DFT results

Task: estimate the RPA@r2SCAN result for Pt2CuAl in Cmmm.
Answer: energy relative to the P4/mmm structure 35.52 meV/atom

Q: What does r2SCAN give for cubic RuRhCdSn in #216 (constrained to the RuRhZnSn lattice)?
A: The lowest optical phonon at the zone centre (negative if imaginary) is 199.8 cm⁻¹.

Q: What does r2SCAN give for cubic In<sub>2</sub>MnZnF<sub>6</sub> in #225 (+2% equibiaxial strain in (110)) (remark: without LO-TO splitting)?
A: The top optical phonon is 460 cm-1.

Task: estimate the HISS+SOC result for rhombohedral BaSrTe<sub>2</sub>O<sub>8</sub> in #148.
Answer: calculated band gap 5.68 eV

Q: What does r2SCAN+D3(BJ)-ATM give for tetragonal Ca<sub>3</sub>Ga<sub>2</sub>O<sub>6</sub> in #139 (at 3 GPa) (remark: without LO-TO splitting)?
A: The top optical phonon is 724 cm-1.

Task: estimate the HSE06 result for CuAlTe2 in I-42d (-0.8% biaxial strain in the (001) plane) (remark: without LO-TO splitting).
Answer: top optical phonon 329 cm-1

Q: What does HSE06 give for hexagonal WPt<sub>5</sub> in #189 (at 3 GPa)?
A: The lowest optical phonon at the zone centre (negative if imaginary) is 72.83 cm⁻¹.

Task: estimate the mBJ result for tetragonal Ba<sub>2</sub>ZrSnN<sub>4</sub> in #82.
Answer: mean electron mass 0.65 m_e

Task: estimate the HSE06 result for monoclinic BaAlSiN<sub>3</sub> in #4.
Answer: lowest optical phonon at the zone centre (negative if imaginary) 111.8 cm⁻¹

Q: What does SevenNet-0 (machine-learned potential) give for tetragonal La<sub>2</sub>FeAlO<sub>6</sub> in #87 (-1.5% equibiaxial strain in (001)) (remark: not the ground state)?
A: The volume is 11.5 Å³/atom.

Q: What does PET-MAD-S 1.6 (machine-learned potential) give for Sn7S2SeTe4 in R3m?
A: The elastic constant C44 is 16.20 GPa, the Poisson's ratio (Hill average) is 0.306, the longitudinal speed of sound in a polycrystal is 2.759 km/s, the transverse speed of sound in a polycrystal is 1.459 km/s and the elastic Debye temperature is 156.5 K.

Q: What does HSE06 give for Ca2RhCuGa in Imm2?
A: The calculated band gap is 0.00 eV.

Task: estimate the HSE06 result for rhombohedral Ti<sub>2</sub>V<sub>3</sub>Mn in #166.
Answer: energy of formation 0.15 eV/atom

Q: What does PBEsol give for tetragonal La<sub>2</sub>PdZnAs<sub>2</sub>O<sub>2</sub> in #115 (under uniaxial strain of +1.6% in the [100] direction)?
A: The volume is 18.2 Å³/atom.

Q: What does PBEsol give for trigonal CsPbO<sub>6</sub>I in #149?
A: The bulk modulus is 43 GPa.

Q: What does PBEsol give for CaF2-type PtAl<sub>2</sub>?
A: The volume is 17.1 Å³/atom.
Measurements on PtAl2 (Fm-3m) find a volume of 17.20 Å³/atom (diffraction).

Q: What does PBEsol on HSE06 bands with spin–orbit coupling give for orthorhombic BeZnS<sub>2</sub> in #26?
A: The electron mobility at 300 K (mean over directions) is 136.2 cm²/(V s) and the hole mobility at 300 K (mean over directions) is 70.12 cm²/(V s).

Q: What does r2SCAN+rVV10 give for Sr4SeS3 in Cmmm?
A: The energy of formation is -2.50 eV/atom.

Task: estimate the r2SCAN result for trigonal Pd<sub>2</sub>RhAl<sub>3</sub> in #164.
Answer: density 7.901 g/cm³, mean distance to the nearest neighbour 2.599 Å, lattice constant a 4.281 Å, lattice constant c 5.254 Å, mean distance from Rh to its 8 nearest neighbours 2.617 Å and mean distance from Pd to its 8 nearest neighbours 2.627 Å

Task: estimate the WC result for trigonal KSrBiI<sub>6</sub> in #149 (remark: without LO-TO splitting).
Answer: top optical phonon 140 cm-1

Q: What does PBEsol give for rhombohedral HfTiWC<sub>2</sub> in #160 (remark: without LO-TO splitting)?
A: The top optical phonon is 668 cm-1.

Q: What does PET-OMat-S (machine-learned potential) give for tetragonal RbNaLi<sub>2</sub>Se<sub>2</sub> in #99?
A: The energy of formation is -1.16 eV/atom.

Task: estimate the HSE06 result for tetragonal ScTiAuGa in #99.
Answer: density of states within about 0.2 eV of the Fermi level 0.569 states/eV per atom, mean Fermi velocity 4.221 10⁵ m/s, shear modulus (Hill average) 48.63 GPa, Young's modulus (Hill average) 127.8 GPa, elastic constant C11 146.8 GPa and elastic constant C12 89.95 GPa

Task: estimate the HSE06 result for trigonal ScGa<sub>3</sub>Al<sub>2</sub> in #164.
Answer: calculated band gap 0.00 eV

Task: estimate the rMS-RPBEl result for TaZrSi4 in Cm (remark: doubtful: it includes the strain energy of another functional's geometry).
Answer: energy of formation -0.02 eV/atom

Q: What does MACE-MPA-0 (machine-learned potential) give for rhombohedral Mg<sub>2</sub>Hg<sub>5</sub>S<sub>7</sub> in #160 (remark: without LO-TO splitting)?
A: The top optical phonon is 320 cm-1.

Task: estimate the PBEsol result for orthorhombic In<sub>2</sub>Ga<sub>3</sub>Sb<sub>2</sub>As<sub>3</sub> in #44.
Answer: shear modulus (Hill average) 29.10 GPa, Young's modulus (Hill average) 74.27 GPa, Poisson's ratio (Hill average) 0.276, Vickers hardness (empirical estimate) 4.394 GPa, longitudinal speed of sound in a polycrystal 4.119 km/s and transverse speed of sound in a polycrystal 2.290 km/s

Q: What does PET-OMat-S (machine-learned potential) give for rhombohedral Li<sub>4</sub>AgCl<sub>5</sub> in #160?
A: The lowest optical phonon at the zone centre (negative if imaginary) is 26.82 cm⁻¹.

Task: estimate the PBEsol result for MgCdTe2 in P-4m2.
Answer: volume 33.8 Å³/atom

Task: estimate the PBEsol result for tetragonal PtTeO<sub>4</sub> in #82 (remark: without LO-TO splitting).
Answer: top optical phonon 559 cm-1

Q: What does r2SCAN give for RbPN2 in Fd-3m?
A: The energy of formation is -0.64 eV/atom.

Task: estimate the optB88-vdW result for La4Zn3Ga in R-3m.
Answer: volume 26.4 Å³/atom